Within PBE0, monoclinic CaAu2GeS2Se2 (space group C2, #5) (+2.4% biaxial strain in the (100) plane, other dimensions held) is found to have a calculated minimum vertical band gap of 2.881 eV.
SnGe3Se3Te (space group Pm) (+2.25% shear strain between [010] and [100]) was studied in HSE06@PBE, where its calculated minimum vertical band gap equals 1.030 eV.
C6H8B2O4 (space group P-1) was studied in HSE06+D3(BJ), where its calculated minimum vertical band gap equals 4.250 eV.
K4OBr2 (space group I4/mmm) (+3% uniaxial strain along [110]) was studied in HSE06@PBE, where its calculated minimum vertical band gap equals 2.482 eV.
Measurements on CuAlSe2 (I-42d) find a band gap of 2.5 eV (optical absorption and thermoreflectance). Within DFT-HSE06, chalcopyrite CuAlSe2 is found to have a calculated minimum vertical band gap of 2.300 eV.
CaPbTe2 (space group P4/mmm) (on the lattice of CaSnTe2) was studied in vdW-DF-cx (remark: doubtful), where its calculated minimum vertical band gap equals 1.033 eV.
orthorhombic K2CdGe (space group Cmcm, #63) (at 2 GPa) was studied in SCAN+rVV10 (remark: doubtful: the gap is so narrow that the bands may be crossed or inverted), where its calculated minimum vertical band gap equals 0.363 eV.
Ba3MgTa2O9 (space group P-3m1) (at 6 GPa) was studied in HLE17, where its calculated minimum vertical band gap equals 3.854 eV.
Within DFT (LDA), BeMg3S4 (space group P-43m) is found to have a calculated minimum vertical band gap of 3.484 eV.
ScGe3O6H3 (space group R3m) was studied in DFT-r2SCAN, where its calculated minimum vertical band gap equals 2.574 eV.
tetragonal Cs2SnCl5Br (space group I4mm, #107) was studied in DFT-HSE06, where its calculated minimum vertical band gap equals 3.756 eV.
monoclinic ordered Ge0.125Si0.875 (space group Cm, #8) (-0.8% biaxial strain in the (010) plane) was studied in DFT-PBEsol, where its calculated minimum vertical band gap equals 0.817 eV.
Within HSE06+D3(BJ), C18H8B2N4O4 (space group P-1) (at 1 GPa) is found to have a calculated minimum vertical band gap of 1.504 eV.
Experimentally, ZnSiAs2 (I-42d) has a smallest direct gap of 2.12 eV (chalcopyrite, 300 K, A transition, pseudodirect material). chalcopyrite ZnSiAs2 (space group I-42d, #122) was studied in DFT-r2SCAN, where its calculated minimum vertical band gap equals 1.426 eV.
Experimentally, unstrained Si3N4 (Fd-3m) has a band gap of 5.05 eV. Within r²SCAN0, spinel Si3N4 (-0.8% uniaxial strain along [110]) is found to have a calculated minimum vertical band gap of 5.882 eV.
Within r²SCANh, monoclinic CuNCO (space group Cm, #8) is found to have a calculated minimum vertical band gap of 3.777 eV.
Within DSH, monoclinic C3BrN (space group P21/m, #11) is found to have a calculated minimum vertical band gap of 6.579 eV.
Within HSE06+D3, C7H5P (space group Pc) (+1% uniaxial strain along [010], other dimensions held) (remark: doubtful: the cell may not be fully relaxed) is found to have a calculated minimum vertical band gap of 4.185 eV, a hole eff. mass (directional harmonic avg.) of 2.666 m_e, a strain energy per atom of -0.080 meV/atom and a uniaxial stress σ (positive in tension) of 0.083 GPa.
Within HSE06+D3, rhombohedral CdAs2S4 (space group R-3m, #166) is found to have a calculated minimum vertical band gap of 1.697 eV.
trigonal InBN2 (space group P3m1, #156) (on the lattice of GaBN2) was studied in DFT-HSE06, where its calculated minimum vertical band gap equals 2.801 eV and its hole eff. mass (directional harmonic avg.) equals 0.743 m_e.
Within HSE06+D3, triclinic C16H10HgN4O2 (space group P-1, #2) is found to have a calculated minimum vertical band gap of 2.924 eV and a hole eff. mass (directional harmonic avg.) of 1.849 m_e.
C2H4O2SSe (space group Pc) (at 6 GPa) was studied in RS-DDH, where its calculated minimum vertical band gap equals 5.114 eV.
Y2LuScS6 (space group C2/m) was studied in DFT-HSE06, where its calculated minimum vertical band gap equals 1.864 eV.
C14H10Ga2Cl4O4 (space group P-1) was studied in vdW-DF3-opt2, where its calculated minimum vertical band gap equals 2.919 eV.